Q: What does r2SCAN+rVV10 give for palladium dichloride (space group C2/m)?
A: The calculated minimum direct band gap is 1.249 eV.

Q: What does PET-MAD-S 1.6 (machine-learned potential) give for zinc blende indium(III) nitride?
A: The compression modulus is 138 GPa.
In experiments on InN (wurtzite, P63mc), the bulk modulus is 125.5 GPa (fitted with unusually high pressure derivative 12.7, angle-dispersive X-ray diffraction).

Q: What does GGA-PBE give for a 2D sheet of antimony tritelluride?
A: The average in-plane Young's modulus of the sheet is 55.65 N/m.

Q: What does EAM (force field) give for Co₆MoAl (space group P-6m2)?
A: The minimum optical phonon frequency ω_min at the Γ point (imaginary modes negative) is 90.80 1/cm.

Task: estimate the r2SCAN+D3(BJ) result for ZrHf₂Se₄Te₂ (space group P3m1) (+2% (0001) biaxial strain).
Answer: atomic volume 27.7 Å^3/atom

Task: estimate the r2SCAN meta-GGA result for Ca3SiS (space group Imma).
Answer: compression modulus 41 GPa

Q: What does r2SCAN meta-GGA give for L12 Pd₃Au?
A: The atomic volume is 15.6 Å^3/atom.

Q: What does GGA-PBE give for TaNbCN (space group Pmm2) (+2.4% biaxial strain in the (010) plane)?
A: The atomic volume is 11.7 Å^3/atom.

Task: estimate the GGA-PBE result for BiAgLi₂ (space group Fm-3m).
Answer: density of states within about 0.4 eV of the Fermi energy 0.232 states/eV per atom

Q: What does PET-OMat-S (machine-learned potential) give for Ru₃Cr₃P₂ (space group Pm)?
A: The formation enthalpy is -0.07 eV atom⁻¹.

Q: What does GGA-PBE give for a 2D sheet of Mo₂NbTaSe₈ (εyy = +1.5%, other strain components zero, y in-plane and ⊥ shortest lattice vector)?
A: The calculated bandgap energy is 0.00 eV.

Q: What does GGA-PBE give for Ni₂Fe₈Y₅ (space group I-4)?
A: The formation enthalpy is -0.14 eV atom⁻¹.

Task: estimate the r2SCAN meta-GGA result for Co₂Sc₃Ge₃ (space group Cmcm) (-1% (001) biaxial strain).
Answer: density of states within about 0.4 eV of the Fermi energy 0.584 states/eV per atom, energy relative to the unstrained structure 2.626 meV/atom and mean in-plane stress σ∥ (positive = tensile) -2.326 GPa

Q: What does GGA-PBE give for cubic perovskite potassium trifluoronickelate (+1.5% (001) biaxial strain) (remark: not the ground state; without LO-TO splitting)?
A: The highest Γ-point phonon frequency is 393 1/cm.
Experiment gives unstrained KNiF3 (Pm-3m) a highest zone-centre phonon of 447.5 cm⁻¹ (infrared reflectivity fit).

Q: What does GGA-PBE give for MnZnTiO4 (space group Imma) (+1.5% uniaxial strain along [001])?
A: The density of states within about 0.4 eV of the Fermi energy is 0.310 states/eV per atom, the spin polarization near the Fermi level is 47.01 %, the largest on-site spin moment is 3.831 μB, the energy relative to the unstrained structure is 0.861 meV/atom and the applied uniaxial stress (σ > 0 for tension) is 1.873 GPa.

Task: estimate the PET-OMat-S (machine-learned potential) result for VTi₃Si₄ (space group Pmmm) ([100] axis strained uniaxially by +2.4%).
Answer: atomic volume 14.3 Å^3/atom